Ti5CrRh4 (P4/mmm) by PBEsol → V/N 14 Å³/atom
antimony(III) selenide (P21/c) by r2SCAN+D3(BJ) → V/N 29 Å³/atom [measured: Sb2Se3 (Pnma): volume = 26.92 Å³/atom (diffraction)]
AgFeAsO4 (I-4) by r2SCAN → V/N 14 Å³/atom
AlSiS3 (P-31m) by r2SCAN+D4 → V/N 19 Å³/atom
Ga2AlSb3 (Cmc21) by HSE06 → V/N 29 Å³/atom
CsRbNaAs (P63mc) by PBEsol → V/N 37 Å³/atom
PtNi4Cu4 (I4/mmm) by PET-OMat-S (machine-learned potential) → V/N 12 Å³/atom
Si2GeO6 (Ima2) by PBEsol → V/N 14 Å³/atom
MnFe3PtNi3 (Cm) by SevenNet-0 (machine-learned potential) (remark: not the ground state) → V/N 12 Å³/atom
KRb3Cl8F4 (I4/mmm) by HSE06 → V/N 27 Å³/atom
In2GaSbP2 (C2/m) by PET-OMat-S (machine-learned potential) → V/N 22 Å³/atom
ScAsO3 (R3m) by MACE-MPA-0+D3(BJ) (machine-learned potential) → V/N 15 Å³/atom
ordered Sn0.75Ge0.25Te (P4/mmm) by r2SCAN → V/N 31 Å³/atom
ordered ZrSn0.5Ge0.5 (Pmc21) by PET-OMat-S (machine-learned potential) → V/N 21 Å³/atom
Zr6N6TeS2 (P-31m) by PET-OMAD-S (machine-learned potential) → V/N 15 Å³/atom
ordered Cu2HgSiS2Te1.5Se0.5 (P1) by PET-OMat-S (machine-learned potential) → V/N 23 Å³/atom